HSE06 run on BiSn₄La₃ (I4/mcm), Pb replacing Sn (PbSn), 1/16 substitution finished: DOS near EF (about ±0.4 eV) = 0.461 states/eV per atom
PBEsol run on BiInAu₂Ba (I4̄m2) finished: volume per atom = 27 Å^3/atom
SCAN run on Pb₄SSe₃ (C2/m) finished: theoretical band gap Eg = 0.6 eV
rVV10 run on V₂CS₂ (P3̄m1), neutral S antisite on the C site (S_C), 35-atom simulation cell finished: DOS near EF (about ±0.4 eV) = 0.502 states/eV per atom
PET-OMat-S (machine-learned potential) run on Pt4Pd5Zn4 (I4/m), (110) surface, 20.5 Å film finished: specific surface energy = 1.6 J/m^2
HSE12s run on RbHgBr3 (C2/m), (001) surface, 10.2 Å film finished: theoretical lowest direct band-gap energy E_dir = 3.801 eV
r2SCAN run on Zn₃Rh₄Sb (I4/mmm), Si replacing Sb (SiSb), 1/4 substitution finished: energy of substitution = -1.1 eV
r2SCAN run on Pt₅Ti (Cmmm), (100) slab, t_film = 9.7 Å finished: specific surface energy = 2.3 J/m^2
HSE06 run on L10 IrV, Ta replacing vanadium (Ta_V), 1/16 substitution finished: DOS near EF (about ±0.4 eV) = 0.701 states/eV per atom
MVS run on CdSr₂TeO₆ (C2/m), neutral missing O atom (VO) (3-fold site), 30-atom simulation cell finished: theoretical largest gap near EF = 2.085 eV, theoretical energy gap between occupied and unoccupied states = 2.085 eV [measured: undoped CdSr2TeO6 (P21/c): band gap = 3.8 eV (powder, diffuse reflectance)]
HSE06 run on ScZr2Bi (Cmcm), (001) surface, 6.4 Å film finished: theoretical band gap Eg = 0.0 eV
r2SCAN run on Ti10Sn7 (P-31m), (11-20) surface, 8.1 Å film finished: mean nearest-neighbour distance = 2.741 angstrom, slab thickness between the outermost nuclei = 7.523 angstrom, separation of the closest pair of atoms = 2.679 angstrom
PBEsol+D3 run on AlInCl₆ (C2), ultrathin sheet, 2-layer stack finished: E_vac − E_VBM = 7.7 eV
r2SCAN+D3(BJ)-ATM run on Mo₅Ta₄Ti (P4/mmm), (110) slab, t_film = 9.0 Å finished: theoretical band gap Eg = 0.0 eV
vdW-DF2 run on Al₅PAsSb₃ (Imm2) finished: mh* (harmonic average over directions) = 0.237 m₀
HSE06 run on Cd₃Mg₂Te₅ (R3m), (112̄0) slab, t_film = 9.2 Å finished: theoretical band gap Eg = 2.6 eV [measured: Cd0.6Mg0.4Te (alloy, F-43m): band gap = 2.35 eV (film, 5 K)]
PBEsol run on PdW₄Ta₅ (P4/mmm), (101) slab, t_film = 12.7 Å finished: electron work function = 4.1 eV
r2SCAN+rVV10 run on HfMnAs₂O₈ (I4̄m2), F replacing O (FO) (2-fold site), 1/24 substitution (remark: not the ground state) finished: total spin moment ms of the cell = 16 Bohr magnetons, largest local spin magnetic moment μ_spin = 4.429 Bohr magnetons
PBEsol run on CuAl5, (110) film, about 9 Å thick ({111} on the underlying cubic axes), with In for the outermost Al finished: electron work function = 4.0 eV
r2SCAN+rVV10 run on MoSTe (P3m1), neutral H interstitial (Hᵢ), 36-atom simulation cell (remark: doubtful: the moment doesn't fit the electron count, so bands are partly filled on this k-mesh) finished: total spin moment ms of the cell = 0.692 Bohr magnetons, largest local spin magnetic moment μ_spin = 0.163 Bohr magnetons
HSE06 run on discandium trisulfide (Fddd), Au replacing Sc (AuSc) (site 1 of 2), 1/16 substitution finished: energy of substitution = 6.7 eV
HISS run on Bi₄Au₂Rh (C2/m), neutral Rh antisite on the Au site (RhAu) (next to 2 Au and 6 Bi), 28-atom simulation cell finished: DOS near EF (about ±0.4 eV) = 0.375 states/eV per atom
r2SCAN run on Ti2VSi2Ge (Cmmm) finished: lattice parameter a = 3.549 angstrom, lattice parameter b = 4.313 angstrom, c-axis lattice parameter = 11.21 angstrom, ρ = 5.333 g/cm³, mean nearest-neighbour distance = 2.549 angstrom, separation of the closest pair of atoms = 2.493 angstrom
HSE06 run on Y3NiIn5 (P-62m), (10-10) surface, 12.8 Å film finished: DOS near EF (about ±0.2 eV) = 0.389 states/eV per atom
HSE06 run on BiSr₂F₂ (I4/mmm), (101) slab, t_film = 7.8 Å (remark: doubtful) finished: electron work function = 2.1 eV
HSE06 run on Na₂K₂SSe (P4mm), neutral missing S atom (VS), 48-atom simulation cell finished: maximum displacement of a host atom from its unrelaxed position = 0.190 angstrom
LDA run on Al₄CuCo₃ (P4/mmm), (110) slab, t_film = 10.0 Å (remark: doubtful: it includes the strain energy of another functional's geometry) finished: specific surface energy = 2.3 J/m^2
HISS+SOC run on AISe (R3̄m), Al replacing In (AlIn), 1/7 substitution finished: theoretical largest gap near EF = 0.712 eV, theoretical energy gap between occupied and unoccupied states = 0.712 eV [measured: undoped AgInSe2 (chalcopyrite, I-42d): band gap = 1.24 eV (300 K)]
PET-OMat-S+D3(BJ) (machine-learned potential) run on Zn₄Cd₂Mg₂Te₃Se₅ (Pm) finished: K0 = 49 GPa
rev-vdW-DF2 run on AlZn₃Sr₃ (P1̄), neutral missing Zn atom (VZn) (next to 2 Zn), 28-atom cell, chemical potentials of the pure elements (remark: doubtful: it includes the strain energy of another functional's geometry) finished: defect formation energy = 0.8 eV
PBEsol run on AlMoTiC (P6₃mc) (remark: without LO-TO splitting) finished: highest phonon wavenumber at q = 0 (without LO–TO splitting) = 692 1/cm
HSE06 run on Ga₄In₃P₃As₄ (Cm), Se replacing P (SeP) (site 2 of 3), 1/9 substitution finished: theoretical energy gap between occupied and unoccupied states = 0.000 eV